DFT results

cubic Ag₁₅P₄S₁₆Cl₃ [I4̄3d, No. 220], ε_biax = -3% in the (110) plane; r2SCAN (remark: doubtful: the cells may differ in a second way, such as a distortion that only some of them made, so their differences needn't come from the stated change); ΔE vs. the undeformed cell: 2.465 meV per atom; direction-averaged in-plane stress σip (positive for tension): -1.001 GPa
orthorhombic tantalum vanadium oxide TaVO₄ [Pmn2₁, No. 31]; r2SCAN; heat of formation: -2.92 eV per atom
trigonal TaSn₃S₂Se₆ [P3m1, No. 156]; HSE06+D3(BJ); calculated VBM–CBM gap: 0.00 eV
orthorhombic zirconium aluminum selenide Zr₃AlSe [Cmcm, No. 63]; HSEsol; calculated VBM–CBM gap: 0.00 eV
tetragonal intermetallic TaPd₄Au₃ [I4/mmm, No. 139]; PET-OMat-S (machine-learned potential); Debye temperature from elastic wave velocities: 243.5 K
monoclinic AgNCO [P2₁/m, No. 11], external pressure of 3 GPa; TPSSh; calculated direct gap Eg,dir: 4.034 eV
orthorhombic intermetallic BaAuGa₂ [Cmcm, No. 63]; HSE06; mean atomic volume: 25.1 A^3/atom
Ni2Al3 [I4/mmm]; r2SCAN; mean atomic volume: 12.4 A^3/atom
triclinic C₁₁H₁₅CuCl₂N₂O₂ [P1, No. 1]; mTASK (remark: doubtful); CBM effective mass: 8.89 mₑ
orthorhombic GeO₂ [Pbca, No. 61]; r2SCAN; mean atomic volume: 9.7 A^3/atom; vs measured: GeO2 (P42/mnm): volume = 9.22 Å³/atom (diffraction)
orthorhombic AuSbS₂ [Pnma, No. 62], external pressure of 3 GPa; PBEsol; reciprocal of the direction-averaged inverse hole effective mass: 0.776 mₑ; median energy of optical transitions: 2.665 eV
Cd2STe [Pmc21]; PBEsol; bulk modulus K: 50 GPa
cubic strontium uranium magnesium oxide Sr₂UMgO₆ [Fm3̄m, No. 225]; PBEsol; elastic stiffness coefficient c44: 54.63 GPa; νH: 0.290; longitudinal acoustic velocity (polycrystalline average): 5.545 km s⁻¹; vt (polycrystal): 3.013 km s⁻¹; Debye temperature from elastic wave velocities: 417.8 K
post-perovskite Fe₂O₃, ε_biax = -1.6% in the (001) plane; MACE-MPA-0 (machine-learned potential); ΔE vs. the undeformed cell: 5.462 meV per atom; direction-averaged in-plane stress σip (positive for tension): -5.473 GPa
orthorhombic Nb₂FeCoNi₂GaAl [Pmm2, No. 25]; SevenNet-0 (machine-learned potential) (remark: without LO-TO splitting); maximum zone-center phonon frequency (no LO-TO splitting): 313 cm-1
monoclinic Mo₂As₂P [Cm, No. 8]; LDA; D(E) averaged from about 0.4 eV below to about 0.4 eV above EF: 0.277 states/eV per atom